Computed values

Mg₃HgS₃Te (R3m, rhombohedral) | HSE06 | computed band gap: 0.95 eV
VAu (P4/nmm), on the lattice of TiAu | PBEsol+DMFT | computed band gap: 0.00 eV
Cs4BaSr3Bi4 (I-42m), +1.6% biaxial strain in the (001) plane | TASK | computed band gap: 2.47 eV
hexagonal Ga₂S₃, -2% (0001) biaxial strain | evGW@r2SCAN | computed band gap: 3.75 eV; vs measured: unstrained Ga2S3 (monoclinic, Cc): band gap 3.05 eV (single crystal, 300 K, thermoreflectance)
Al₃Cu₂Ta (P4mm, tetragonal) | MS-B86bl | computed band gap: 0.00 eV
Sr2AuO2F (R-3m) | r2SCANh | computed band gap: 3.71 eV
ZnAgMg (I4mm, tetragonal) | r²SCAN | computed band gap: 0.00 eV
Pb₃Ge₃S₂Se₂Te₂ (Cm, monoclinic), using the Sn₃Ge₃S₂Se₂Te₂ cell parameters | evGW0@r2SCAN | computed band gap: 0.54 eV
B1 MgO, under uniaxial strain of +2% in the [001] direction | HSE06 | computed band gap: 6.43 eV; vs measured: unstrained MgO (Fm-3m): band gap 7.7 eV (direct, optical)
GaInS₂Se (Cmc2₁, orthorhombic), under uniaxial strain of -2.25% in the [010] direction, other dimensions fixed | HSE06+D3(BJ) | computed band gap: 2.39 eV
NaLaOSe (P4/nmm, tetragonal), using the LaAgOSe cell parameters | DD-RSH-CAM | computed band gap: 4.49 eV
TiTeH₂ (R-3m, rhombohedral), using the HfTeH₂ cell parameters | PBEsol+DMFT | computed band gap: 0.00 eV